DFT results

When Au(O2)Cl (space group C2/c) is calculated with r2SCAN+rVV10 shifted to the HSE06 gap, the b-axis refractive index at 589 nm is 2.43, the refractive index at 589 nm normal to the bc plane is 2.47 and the refractive index along the c axis at 589 nm is 3.81.
When C24H18CuN8O2 (space group P-1) is calculated with r2SCAN+rVV10 shifted to the HSE06 gap, the principal refractive index at 589 nm (8° from a) is 1.65, the n (λ = 589 nm, E at 20° to c) is 1.96 and the index of refraction at 19° to the b-axis for a wavelength of 589 nm is 2.20.
When GeSi (space group C2/m, monoclinic) is calculated with r2SCAN shifted to the HSE06 gap, the b-axis refractive index at 589 nm is 4.09, the index of refraction at 589 nm approximately perpendicular to the bc-plane is 4.31 and the n (λ = 589 nm, E at 3° to c) is 4.86.
We ran r2SCAN shifted to the HSE06 gap on CdP₂ (space group Pna2₁, orthorhombic) and found that its refractive index along the a axis at 589 nm is 3.19, its b-axis refractive index at 589 nm is 3.26 and its refractive index along the c axis at 589 nm is 3.31. In experiments on CdP2 (P43212), the refractive index is 3.422 (single crystal, at 632.8 nm, in the basal plane, 293 K) and the refractive index is 3.281 (single crystal, at 632.8 nm, along c, 293 K).
We ran r2SCAN shifted to the HSE06 gap on Ba2AgInO4 (space group P4/mmm) and found that its refractive index for 589 nm light polarised normal to the c axis is 2.09 and its refractive index along the c axis at 589 nm is 2.18.
We ran r2SCAN+U+rVV10 shifted to the HSE06 gap on Cl₈Na₂PbV (space group P2/m, monoclinic) and found that its b-axis refractive index at 589 nm is 1.19, its principal refractive index at 589 nm (33° from a) is 1.63 and its n (λ = 589 nm, E at 31° to c) is 2.00.
When RbK(NO3)2 (space group C2/c) is calculated with r2SCAN shifted to the HSE06 gap, the n (λ = 589 nm, E at 31° to c) is 1.36, the b-axis refractive index at 589 nm is 1.59 and the principal refractive index at 589 nm (51° from a) is 1.61.
When Br₄NaRh (space group C2/m, monoclinic) is calculated with r2SCAN+rVV10 shifted to the HSE06 gap, the n (λ = 589 nm, E at 14° to c) is 2.38, the principal refractive index at 589 nm (27° from a) is 2.53 and the b-axis refractive index at 589 nm is 2.55.
When Mn2O(PO4)2 (space group Pnma) is calculated with r2SCAN+U shifted to the HSE06 gap, the refractive index along the a axis at 589 nm is 2.29, the b-axis refractive index at 589 nm is 2.40 and the refractive index along the c axis at 589 nm is 2.16.
When F₈Gd₂Sr (space group C2/m, monoclinic) is calculated with r2SCAN shifted to the HSE06 gap, the n (λ = 589 nm, E at 29° to c) is 1.52, the principal refractive index at 589 nm (16° from a) is 1.54 and the b-axis refractive index at 589 nm is 1.54.
We ran r2SCAN shifted to the HSE06 gap on CrRb₃S₆Sc₂ (space group C2/m, monoclinic) and found that its refractive index n for 589 nm light polarised normal to (001) is 2.34, its b-axis refractive index at 589 nm is 2.58 and its refractive index along the a axis at 589 nm is 2.59.
When C₁₃H₃₂Br₂N₂O₂ (space group P1, triclinic) is calculated with r2SCAN+rVV10 shifted to the HSE06 gap, the index of refraction at 40° to the b-axis for a wavelength of 589 nm is 1.62, the principal refractive index at 589 nm (29° from a) is 1.62 and the n (λ = 589 nm, E at 33° to c) is 1.63.
We ran r2SCAN shifted to the HSE06 gap with spin–orbit coupling on RbBiMgTe3 (space group P21/m) and found that its b-axis refractive index at 589 nm is 2.78, its principal refractive index at 589 nm (18° from a) is 3.22 and its n (λ = 589 nm, E at 35° to c) is 3.55.
We ran r2SCAN+rVV10 shifted to the HSE06 gap on C₁₀H₁₂N₂O₆S₂ (space group P2₁/c, monoclinic) and found that its b-axis refractive index at 589 nm is 1.69, its principal refractive index at 589 nm (27° from a) is 1.94 and its n (λ = 589 nm, E at 24° to c) is 2.05.
We ran r2SCAN+U shifted to the HSE06 gap on Ce₄Cl₄O₃ (space group Pmm2, orthorhombic) and found that its refractive index along the a axis at 589 nm is 2.42, its b-axis refractive index at 589 nm is 2.36 and its refractive index along the c axis at 589 nm is 2.16.
We ran r2SCAN+U+rVV10 shifted to the HSE06 gap on Br₇Cs₃Mo (space group Cm, monoclinic) and found that its n (λ = 589 nm, E at 54° to c) is 1.67, its principal refractive index at 589 nm (35° from a) is 1.77 and its b-axis refractive index at 589 nm is 1.78.